Simulation summary

Task: estimate the PBEsol result for orthopyroxene MgGeO₃ (-2.25% biaxial strain in the (001) plane, other dimensions held) (remark: without LO-TO splitting).
Answer: ω_max(Γ) 920 cm⁻¹
In the lab, unstrained MgGeO3 (Pbca) shows a highest zone-centre phonon of 903 cm⁻¹ (powder, micro-Raman spectroscopy).

Task: estimate the PET-OMat-S (machine-learned potential) result for Hf3VN in Pm-3m (remark: without LO-TO splitting).
Answer: ω_max(Γ) 563 cm⁻¹

Task: estimate the MACE-MPA-0 (machine-learned potential) result for ordered Si₂.₅Ge₁.₅C in No. 160 (remark: without LO-TO splitting).
Answer: ω_max(Γ) 678 cm⁻¹

Task: estimate the LDA result for CuAl₂PSe₂ in No. 119 (remark: without LO-TO splitting).
Answer: ω_max(Γ) 440 cm⁻¹

Q: What does PBEsol give for ordered InP₀.₅As₀.₅ in No. 115 (remark: without LO-TO splitting)?
A: The ω_max(Γ) is 310 cm⁻¹.

Task: estimate the PET-OMat-S (machine-learned potential) result for SrPdNiZn₅ in No. 44 (remark: without LO-TO splitting).
Answer: ω_max(Γ) 253 cm⁻¹

Q: What does PBEsol give for Ba2CoHgO4 in P2/m (remark: without LO-TO splitting)?
A: The ω_max(Γ) is 766 cm⁻¹.

Task: estimate the PET-OMat-S (machine-learned potential) result for Cu₅Ni₇ in No. 156 (remark: without LO-TO splitting).
Answer: ω_max(Γ) 286 cm⁻¹

Q: What does PBEsol give for CaCoCuSi₂ in No. 119 (remark: without LO-TO splitting)?
A: The ω_max(Γ) is 367 cm⁻¹.

Task: estimate the PBEsol result for LiF2H in R-3m (+3% biaxial strain in the (11-20) plane) (remark: without LO-TO splitting).
Answer: ω_max(Γ) 1780 cm⁻¹

Q: What does PBEsol+D3(BJ) give for ordered Ba₀.₅Sr₀.₅O₂ in No. 12 (remark: without LO-TO splitting)?
A: The ω_max(Γ) is 928 cm⁻¹.

Task: estimate the MACE-MPA-0 (machine-learned potential) result for Sc₂Ag in No. 139 (remark: without LO-TO splitting).
Answer: ω_max(Γ) 166 cm⁻¹

Task: estimate the PET-MAD-S 1.6 (machine-learned potential) result for La₁₂Zn₃Al in No. 123 (remark: without LO-TO splitting).
Answer: ω_max(Γ) 194 cm⁻¹

Q: What does Stillinger-Weber (force field) give for Hg8SeTe7 in Pmm2 (remark: without LO-TO splitting)?
A: The ω_max(Γ) is 200 cm⁻¹.

Q: What does HSE06+D3(BJ) give for C34H28N4 in C2/m (at 1.5 GPa) (remark: without LO-TO splitting)?
A: The ω_max(Γ) is 3273 cm⁻¹.

Q: What does SevenNet-0 (machine-learned potential) give for Co2Fe5Ni5 in C2/m (remark: without LO-TO splitting)?
A: The ω_max(Γ) is 262 cm⁻¹.